Formula	Symmetry	Case	Theory	Remark	Result	experiment
β-Sn3N4	P63/m	C substituting for N (site 1 of 2), 1 in 16	GGA-PBE	-	theoretical widest band gap in the vicinity of the Fermi level 0.234 eV; theoretical energy gap between occupied and unoccupied states 0.234 eV	undoped Sn3N4 (Fd-3m): band gap 1.6 eV (powder, soft X-ray absorption and emission spectroscopy)
ordered Sc0.5Al0.5N	Pmmn, orthorhombic	(010) facet, 6.5 Å film	HSE	-	CBM depth below vacuum 2.14 eV	-
ordered CuIn0.5Al0.5O2	P-3m1, trigonal	(10-10) facet, 13.3 Å film	GGA-PBEsol	-	CBM depth below vacuum 4.51 eV	-
ordered Cd0.75Zn0.25S	P-42m, tetragonal	neutral Cd vacancy (site 2 of 2), under -0.5% of biaxial strain in the (001) plane, 32-atom cell, from the pure elements	GGA-PBE	doubtful: it includes the strain energy of another functional's geometry	defect formation energy 3.41 eV	-